formula	space group	system	method	remark	result	experiment
Sc₂VC₂	P3̄m1	-	r²SCAN	-	calculated density 4.09 g cm⁻³; energy above the convex hull of competing phases 86 meV atom⁻¹; cohesive energy of the solid 6.15 eV atom⁻¹; total DOS at the Fermi energy 0.51 per eV per atom	-
In₂Se₃ (indium(III) selenide)	P2₁	-	r²SCAN+rVV10	-	incompressibility 33 GPa	In2Se3 (beta' (monoclinic, layered), C2/m): bulk modulus 41.7 GPa (powder, synchrotron XRD in diamond anvil cell)
Mg₄Pd₃Cu	Im3̄m	-	r²SCAN	-	width of the hyperbolic energy window 0.00 eV; CIELAB chroma C*_ab 12; L* value 84; a* 9; b* component in CIE L*a*b* color space 8; lowest principal plasma energy 6.61 eV	-
CuIrTe₂	P3̄m1	-	GGA-PBEsol	-	calculated density 10.60 g cm⁻³; energy above the convex hull of competing phases 136 meV atom⁻¹; total DOS at the Fermi energy 0.22 per eV per atom	-
CeHf2O6	P-31m	-	r²SCAN	-	modulus of rigidity 69 GPa; E-modulus 183 GPa	-
Al4SiO8	C2/m	temperature: 300	r²SCAN	-	lattice contribution to the thermal conductivity at 300 K, maximized over direction (Boltzmann equation, r2SCAN functional) 41.38 W m-1 K-1; r2SCAN-BTE orientationally averaged lattice thermal conductivity at 300 K in the isotopically pure limit 27.80 W m-1 K-1; four-phonon (4ph) share of scattering among the phonons responsible for heat transport at 300 K from the Peierls–Boltzmann equation in r2SCAN 3.6 %; cutoff MFP giving half of the total lattice thermal conductivity at 300 K by the BTE with the r2SCAN meta-GGA 50.3 nm; lattice thermal conductivity κ_a at 300 K from r2SCAN BTE calculations 17.14 W m-1 K-1; b-axis κ_l at T = 300 K obtained by solving the BTE with the r²SCAN functional 41.38 W m-1 K-1	-
ordered Rb₁.₅K₀.₅LiFeF₆	P4/nmm	-	r²SCAN	-	formation energy from the elements -2.97 eV atom⁻¹	-
SnBi₆Sb₂Se	C2	-	r²SCAN+rVV10	only rough, in a semimetal	E_p,mid/E_p,max of the three principal plasma energies 0.79	-
CuBe₂BS₄(102)	I4̄	-	r²SCAN	-	surface energy σ 0.52 J m⁻²	-
Se₈S	P2/c	temperature: 600, bands: hse06, carriers: electrons, doping: 19	strained cells' stresses (r²SCAN+rVV10)	-	longitudinal elastic stiffness given to AMSET 30 GPa	-
V₃SbO₁₀	P1	-	HSE	-	calculated direct band gap 3.47 eV	-
Sc₂Hg₂O	Fd3̄m	-	GGA-PBEsol	-	atomic volume 19.3 Å³/atom	-